{"formula": "Al3GaO6", "sg": "R-3", "case": "biaxial ε_∥ = -1%, (0001) plane", "xc": "PBE0@PBE", "computed min. direct gap [eV]": 7.268, "experiment": "Al3GaO6 (alloy, R-3c): band gap 7.88 eV (film, XPS energy-loss onset)"}
{"formula": "Sc5GaN6", "sg": "P-3m1", "xc": "WC", "computed min. direct gap [eV]": 1.160}
{"formula": "Ge3N8Si3", "sg": "Imm2", "xc": "HSE06@PBE", "computed min. direct gap [eV]": 3.263}
{"formula": "MoSSe", "case": "two-dimensional (2D) nanosheet, in-plane ε_xx = ε_yy = +2%", "xc": "GFN1-xTB (tight binding)", "computed min. direct gap [eV]": 1.158}